{"compound": "Cd3MgSe3Te", "space_group": "P3m1", "system": "+0.5% uniaxial strain along [11-20]", "method": "HSE06@PBE", "calculated lowest direct bandgap [eV]": 1.433}
{"compound": "YScIn2N4", "space_group": "Fmmm", "system": "+3% uniaxial strain along [010]", "method": "GLLB-SC", "calculated lowest direct bandgap [eV]": 2.200}
{"compound": "Li2BiNbO6", "space_group": "Amm2", "method": "SCAN", "calculated lowest direct bandgap [eV]": 0.850}
{"compound": "K2Te", "space_group": "P63/mmc", "method": "HSE06@PBE", "calculated lowest direct bandgap [eV]": 2.556}
{"compound": "MgZnCr2O8", "space_group": "P2", "method": "DFT (PBE)", "calculated lowest direct bandgap [eV]": 0.755}
{"compound": "ordered Ge0.5Si0.5O2", "space_group": "Cmmm", "method": "DFT-LDA", "calculated lowest direct bandgap [eV]": 3.413}
{"compound": "rock-salt CsCl", "system": "+2% biaxial strain in the (001) plane", "lab value": "unstrained CsCl (Pm-3m): band gap 8.3 eV", "method": "GW (G0W0 from PBE)", "calculated lowest direct bandgap [eV]": 7.527}
{"compound": "InBr3", "system": "two-dimensional crystal", "method": "PBE0@PBE", "calculated lowest direct bandgap [eV]": 4.998}
{"compound": "Ge2SbAlS5", "system": "two-dimensional crystal", "method": "DFT (PBE)", "calculated lowest direct bandgap [eV]": 0.909}
{"compound": "Mo2S3Se", "space_group": "P3m1", "method": "GW (G0W0 from PBE)", "remark": "doubtful", "calculated lowest direct bandgap [eV]": 1.828}
{"compound": "TiO2", "space_group": "P3121", "system": "at 5 GPa", "lab value": "TiO2 (anatase, I41/amd) at ambient pressure: smallest direct gap 3.5 eV", "method": "PBEsol0", "calculated lowest direct bandgap [eV]": 6.040}
{"compound": "ordered Cd0.25Zn0.75S", "space_group": "Pm", "system": "on the lattice of CdZn3Se4", "lab value": "Cd0.25Zn0.75S (alloy, P63mc): band gap 3.2 eV (film, optical absorption)", "method": "HSE06 hybrid DFT", "calculated lowest direct bandgap [eV]": 2.485}
{"compound": "zinc-blende GaP", "space_group": "F-43m", "lab value": "smallest direct gap 2.78 eV (298 K, at zone centre)", "method": "DFT (PBEsol)", "calculated lowest direct bandgap [eV]": 1.820}
{"compound": "InAl5Sb6", "space_group": "Pmm2", "method": "HSE06@PBE", "calculated lowest direct bandgap [eV]": 1.746}
{"compound": "rutile GeO2", "space_group": "P42/mnm", "lab value": "band gap 4.68 eV (rutile)", "method": "r2SCAN meta-GGA", "calculated lowest direct bandgap [eV]": 1.837}
{"compound": "Ge2SbScTe5", "space_group": "P3m1", "system": "+1% uniaxial strain along [1-100]", "method": "HSE06 hybrid DFT", "calculated lowest direct bandgap [eV]": 0.622}